Calculated properties

Crystal, Space group, Case, Theory, Remark, Result, experimental value
C5 Hf2 Ta3, "C2/m, monoclinic", "neutral hafnium monovacancy, 30-atom cell, from the pure elements", optB86b-vdW, doubtful: it includes the strain energy of another functional's geometry, formation energy E_f 6.08 eV, -
Mn5 O8, "C2/m, monoclinic", -, r²SCAN, -, maximum site-projected spin moment 3.778 Bohr magnetons, "ordered moment 3.8 μB (for Mn, give or take 0.2, the largest of three sites, at 9 K, by neutron diffraction, on a powder)"